DFT results

[r2SCAN] tetragonal Nb4Ag3Au5 (I4mm): E_f = -0.10 eV per atom
[PBEsol] SrZn2Au2Al2 (R-3m): E_f = -0.36 eV per atom
[PBEsol] trigonal TlCdCrI6 (P312): E_f = -0.65 eV per atom
[WC] MgSnCl6 (P312): E_f = -1.26 eV per atom
[RPA@r2SCAN] rhombohedral MgScInSiO6 (R3): E_f = -2.89 eV per atom
[optB86b-vdW] cubic CrPt12 (Im-3) (remark: not the ground state; doubtful: it includes the strain energy of another functional's geometry): E_f = 0.02 eV per atom
[r2SCAN+D3(BJ)] monoclinic Ag2SbGaTe4 (C2) (remark: doubtful: it includes the strain energy of another functional's geometry): E_f = -0.09 eV per atom
[LDA] monoclinic HgGeZn2Te4 (C2/m) (remark: doubtful: it includes the strain energy of another functional's geometry): E_f = -0.12 eV per atom
[PBEsol] monoclinic VMo2NbO8 (P2/m): E_f = -2.24 eV per atom
[rVV10] WS3 (P-1): E_f = -0.48 eV per atom
[PBEsol] monoclinic SrO6Br2 (C2/c): E_f = -0.82 eV per atom
[r2SCAN] LaCrO3 (Imma): E_f = -3.19 eV per atom [lab value: LaCrO3 (Pnma): formation enthalpy -1536 kJ/mol (298.15 K, from solid-state cell emf measured at 875-1175 K)]
[r2SCAN] tetragonal CrRu5Si4 (P4/mmm) (remark: not the ground state): E_f = -0.54 eV per atom
[HSE06] rhombohedral BaCaSn2O6 (R32): E_f = -2.27 eV per atom
[r2SCAN] orthorhombic SnPtO4 (Cmmm): E_f = -1.22 eV per atom
[PBEsol] CsCdCO3H (P-6m2): E_f = -1.14 eV per atom
[SevenNet-0 (machine-learned potential)] trigonal Ni3CuIn2 (P3m1): E_f = 0.18 eV per atom
[vdW-DF-cx] In4Al3P6Sb (R3m) (remark: doubtful: it includes the strain energy of another functional's geometry): E_f = -0.28 eV per atom
[r2SCAN] MgSnBi2 (P4/mmm): E_f = 0.09 eV per atom
[LAK] monoclinic Sc2TaNbN4O2 (Pm) (remark: doubtful: it includes the strain energy of another functional's geometry): E_f = -2.00 eV per atom
[PBEsol] tetragonal Al2GeSe (I-42d): E_f = -0.31 eV per atom
[PET-OMAD-S+D3(BJ) (machine-learned potential)] orthorhombic Mg2Zn3SeSTe3 (C2221): E_f = -0.61 eV per atom
[TPSS] trigonal Al3B5P5As3 (P3m1) (remark: doubtful: it includes the strain energy of another functional's geometry): E_f = -0.11 eV per atom
[LDA] tetragonal Mg2Hg3Te5 (I-4m2): E_f = -0.39 eV per atom
[SevenNet-0 (machine-learned potential)] AuAlSe2 (I-42d): E_f = -0.47 eV per atom
[MACE-MPA-0 (machine-learned potential)] tetragonal Ag6PNbS8 (P-4m2): E_f = -0.29 eV per atom
[PET-MAD-S 1.6+D3(BJ) (machine-learned potential)] monoclinic C7Cl5N (Pc): E_f = 0.07 eV per atom
[PET-OMat-S (machine-learned potential)] CoAgSb6 (R-3): E_f = 0.08 eV per atom
[LDA] monoclinic AgAu3Sb (C2/c) (remark: doubtful: it includes the strain energy of another functional's geometry): E_f = 0.03 eV per atom
[LDA] trigonal CuInNiSn2 (P3m1) (remark: doubtful: it includes the strain energy of another functional's geometry): E_f = -0.01 eV per atom
[optB88-vdW] orthorhombic NbZr2Ru4Ge2Si2 (Immm) (remark: doubtful: it includes the strain energy of another functional's geometry): E_f = -0.53 eV per atom
[PBEsol] rhombohedral CsRbBr2I4 (R-3m): E_f = -1.00 eV per atom